DFT results

## InGaPAs in I212121, Se substituting for As, 1 in 8
PBE results
substitution energy: 0.16 eV

## 3C-silicon carbide(110), d_slab = 7.7 Å, hydrogen termination
PBE0@PBE results
electron affinity: 2.42 eV

## cubic palladium in Fm-3m, #225
MACE-MPA-0 (machine-learned potential) results
volume: 15.5 Å³ per atom
experiment: volume 14.71 Å³/atom (diffraction)

## 211 MAX phase vanadium aluminum carbide, v_{C}⁰ defect, cell size N_atoms = 32
PBEsol results
density of states within about 0.4 eV of the Fermi level: 0.611 states/eV per atom

## tantalum disulfide, Sc_{Ta} defect in a sheet, in-plane biaxial strain ε = +4%, substitution fraction 1/12
PBE results
lattice constant a: 3.475 Å
height between the outermost atoms: 3.074 Å
mean distance from the doped site to its 6 nearest neighbours: 2.640 Å
change in area per atom: 0.000 %

## monoclinic Bi2Sb2SeTe5 in Cm, #8, 2D form, 1L
HSE06 results
remark: doubtful
electron affinity: 4.26 eV

## tetragonal NiRuGe2 in P4/mmm, #123
PBEsol results
volume: 13.0 Å³ per atom

## triclinic WMoCuLi2O8 in P1, #1, Cu_{Li}⁰ defect (site 2 of 2), relative to the pure elements, supercell of 26 atoms
r2SCAN results
defect formation energy: 3.25 eV

## hexagonal tin carbide in P6_3mc, #186, B_{C} defect (site 2 of 3), 1 in every 24 substituted
revPBE results
remark: doubtful
net spin moment of the cell: 0.334 μB
largest spin moment on one atom: 0.050 μB

## Ti2Pd3 in Cmcm, (001) surface, 6.8 Å film
PBEsol results
density of states within about 0.2 eV of the Fermi level: 0.972 states/eV per atom

## W2Cr2PN3 in P3m1
r2SCAN results
remark: doubtful: it includes the strain energy of another functional's geometry
energy of formation: -0.25 eV per atom

## monoclinic TaInS2Se2(001) in P2_1/c, #14, 9.5 Å thick layer
PET-OMAD-S (machine-learned potential) results
surface energy: 0.15 J/m²

## monoclinic Ag2BaS2 in C2/m, #12, As_{S} defect, -3% equibiaxial strain parallel to (10-10), As doping level 8.33%
PBEsol results
computed widest gap near the Fermi level: 0.599 eV
computed gap between filled and empty levels: 0.000 eV

## tetragonal SnSi2Ge3 in I-4m2, #119
HSE06@PBE results
computed smallest direct gap: 0.763 eV

## tetragonal Ba6SiGeO10 in I-42m, #121
SevenNet-l3i5 (machine-learned potential) results
transverse speed of sound in a polycrystal: 2.448 km/s
elastic Debye temperature: 311.8 K

## hcp Pb in P63/mmc, (0001) surface, 17.5 Å film
r2SCAN results
work function: 3.87 eV
experiment: Pb (Fm-3m): work function 4 eV (approximate value)

## orthorhombic Mn2ScS3 in Immm, #71
PBEsol results
net moment: 1.47 μB per atom

## cadmium telluride, (110) slab, ~9 Å thick, outermost Te replaced by S
PBE results
mean distance to the nearest neighbour: 2.624 Å
height between the outermost atoms: 6.597 Å
distance from a replaced site to the nearest atom of the rest of the film: 2.537 Å

## hexagonal lanthanum oxysulfide
PBEsol results
lattice constant a: 4.021 Å
lattice constant c: 6.879 Å
experiment: a = 4.04, c = 6.89 Å (Ce2O2S type)

## monoclinic AlGa3InAs5(010) in Cm, #8, 4.1 Å thick layer
PBE results
mean distance to the nearest neighbour: 2.457 Å
distance between the film's outermost nuclei: 2.840 Å
shortest distance between two atoms: 2.427 Å

## orthorhombic Ge2SSe in Pmn2_1, #31, Sn_{Ge} defect (next to 3 S), 1 in every 16 substituted
MACE-MPA-0 (machine-learned potential) results
remark: doubtful: it includes the strain energy of another functional's geometry
substitution energy: -0.40 eV

## rhombohedral K2ClBr(11-20) in R-3m, #166, 9.2 Å thick layer
HSE06 results
ionization potential: 6.54 eV

## monoclinic GeSiO4(001) in P2_1, #4, 21.1 Å thick layer
RPBE results
ionization potential: 7.91 eV

## MgCdGe2As4 in I-4
r2SCAN results
mean electron mass: 0.06 electron masses